According to DFT-LDA, In2SbP (P4mm) has a formation enthalpy of 0.09 eV per atom.
At the DFT (PBE) level, Au3Sn (P-6m2) (at 10 GPa) shows a density of electronic states g(E) within roughly 0.2 eV on either side of the Fermi level of 0.304 states/eV per atom and a Fermi velocity averaged over the Fermi surface of 11.45 10⁵ m/s.
According to HSE06@PBE, CdZnSSe (P3m1) (+2% biaxial strain in the (0001) plane, other dimensions held) has a computed minimum direct band gap of 1.889 eV. As measured, Cd0.5Zn0.5S0.5Se0.5 (wurtzite, P63mc) has a band gap of 2.45 eV (film, 300 K, optical transmission).
According to DFT (PBEsol), Cl4MgSr (P4/mmm, no. 123) has an electron band mass of 0.40 m_0.